Computed values

chalcopyrite LiInTe2 in I-42d | r2SCANh | calculated minimum direct band gap: 2.44 eV; vs measured: band gap 1.5 eV (tetragonal, direct)
cubic NaClO3 | DFT (PBEsol) | isotropic shear modulus: 13.9 GPa | orientation-averaged Young's modulus: 35.5 GPa | aggregate Poisson's ratio: 0.273 | stiffness matrix element C11: 49.8 GPa | stiffness matrix element C12: 14.2 GPa | stiffness matrix element C13: 14.2 GPa; vs measured: shear modulus 13.8 GPa (cubic, 298 K, Hill average of single-crystal constants, ultrasonic pulse), Poisson's ratio 0.277 (cubic, 298 K, Hill average of single-crystal constants, resonance), C11 49.9 GPa (single crystal, 293 K, ultrasonic), C12 13.9 GPa (at 298 K, by ultrasonic pulse superposition, on a single crystal)
EuCdGeS4 in Ama2, #40 | revPBE | a: 10.506 angstrom | lattice constant b: 10.417 angstrom | c: 6.559 angstrom
1T-ZrS2 | OFR2 (remark: without LO-TO splitting) | ω_max(Γ): 329 cm-1; vs measured: highest zone-centre phonon 332.7 cm⁻¹ (1T trigonal (phase I), powder, Raman scattering)